DFT results

CeSi2 in I41/amd by MACE-MPA-0 (machine-learned potential) → cell volume per atom 19.7 A^3/atom
AgNCO in P21/m by vdW-DF → cell volume per atom 17.2 A^3/atom [experimental value: volume = 14.89 Å³/atom (diffraction)]
CdPb3SeTe3 in Amm2 by HSE06 hybrid DFT → cell volume per atom 32.1 A^3/atom
ZnMgSSe in Cm by DFT (PBEsol) → cell volume per atom 22.5 A^3/atom
IrRb4O4 in I4/m by MACE-MPA-0 (machine-learned potential) (remark: not the ground state) → cell volume per atom 22.0 A^3/atom
VUC2 in Pnma by r2SCAN meta-GGA → cell volume per atom 11.9 A^3/atom
VCoSrBaO6 in F-43m by PET-OMat-S (machine-learned potential) → cell volume per atom 11.9 A^3/atom
CaSrSb2O2Se3 in Cm by WC → cell volume per atom 22.3 A^3/atom
ZnTiO3 in P-1 by rigid-ion Morse (force field) → cell volume per atom 14.1 A^3/atom
Cd2Cu9Ca in P4/mbm by PET-OMat-S (machine-learned potential) → cell volume per atom 14.9 A^3/atom
Ca2Ir2Ni in Immm by PET-OMat-S (machine-learned potential) → cell volume per atom 20.2 A^3/atom
Cr2Nb2V2Ti in C2/m by r2SCAN meta-GGA → cell volume per atom 14.6 A^3/atom